{"formula": "monoclinic Pt8GeSi7", "sg": "Pm", "xc": "LAK", "remark": "doubtful: it includes the strain energy of another functional's geometry", "formation enthalpy [eV atom⁻¹]": -0.57}
{"formula": "tetragonal Li2SrNb2O7", "sg": "I4/mmm", "case": "(001) biaxial strain, ε = -1%", "xc": "PET-OMat-S (machine-learned potential)", "mean atomic volume [Å3/atom]": 12.3, "observed": "unstrained Li2SrNb2O7 (I4/mmm): volume = 11.76 Å³/atom (diffraction)"}
{"formula": "Ga3SbTe6", "sg": "R3m", "xc": "r2SCAN+D3(BJ)", "D_calc [g/cm³]": 6.457, "mean nearest-neighbour distance [angstrom]": 2.823, "a-axis length [angstrom]": 4.065, "lattice parameter c [angstrom]": 59.10, "average Ga-site bond length (6 nearest neighbors) [angstrom]": 2.860}
{"formula": "trigonal TaNbMo2Co8", "sg": "P3m1", "case": "uniaxially strained by +2% along [1-100], zero transverse strain", "xc": "DFT-r2SCAN", "remark": "doubtful", "magnetic moment per atom [μB/atom]": 1.24}
{"formula": "orthorhombic HfZr5Au2Ag", "sg": "Fmm2", "case": "(001) biaxial strain, ε = +4.5%", "xc": "DFT-PBEsol", "computed energy band gap [eV]": 0.00}
{"formula": "orthorhombic Ti3ZrSi4", "sg": "Pmmm", "xc": "DFT-PBEsol", "D_calc [g/cm³]": 4.809, "mean nearest-neighbour distance [angstrom]": 2.633, "a-axis length [angstrom]": 3.688, "b lattice parameter [angstrom]": 4.251, "lattice parameter c [angstrom]": 7.646, "average Zr-site bond length (12 nearest neighbors) [angstrom]": 2.807}
{"formula": "ScInAlN3", "sg": "Imm2", "xc": "DFT (LDA)", "computed energy band gap [eV]": 1.74}
{"formula": "trigonal Ga2SbAs", "sg": "P3m1", "case": "12% unlike-species pairs, P3m1 ordering", "xc": "DFT-r2SCAN", "computed energy band gap [eV]": 0.00, "observed": "GaAs0.5Sb0.5 (alloy, F-43m): band gap = 0.81 eV"}
{"formula": "NaBiS2", "sg": "R-3m", "case": "+2% uniaxial strain along [11-20]", "xc": "DFT-PBE", "mean atomic volume [Å3/atom]": 24.7}
{"formula": "orthorhombic Ga3AlP2As2", "sg": "Amm2", "case": "under uniaxial strain of +1.2% in the [010] direction", "xc": "DFT-PBE", "strain-induced change in total energy [meV atom⁻¹]": 1.025, "uniaxial stress σ (positive in tension) [GPa]": 1.365}
{"formula": "tetragonal CaRuO3", "sg": "I4/mcm", "case": "keeping the SrRuO3 lattice", "xc": "DFT-PBEsol", "density of states within about 0.2 eV of the Fermi energy [states/eV per atom]": 0.665, "DOS spin polarization near E_F [%]": -27.88, "highest spin magnetic moment among all atomic sites [μB]": 1.145}
{"formula": "monoclinic Ti3VSi4", "sg": "Pm", "xc": "DFT-PBE", "mean atomic volume [Å3/atom]": 14.5}
{"formula": "orthorhombic GaAl4P5", "sg": "Imm2", "xc": "HSE06@PBE", "computed energy band gap [eV]": 2.28}
{"formula": "hexagonal AgInS2", "sg": "P63/mmc", "xc": "MACE-MPA-0 (machine-learned potential)", "formation enthalpy [eV atom⁻¹]": -0.34}
{"formula": "orthorhombic Cd3HgSTe3", "sg": "Pmm2", "xc": "Stillinger-Weber (force field)", "remark": "without LO-TO splitting", "ω_max(Γ) [1/cm]": 332}
{"formula": "tetragonal HfZrO4", "sg": "I41/a", "case": "under uniaxial strain of +1% in the [001] direction", "xc": "DFT-r2SCAN", "computed energy band gap [eV]": 4.87}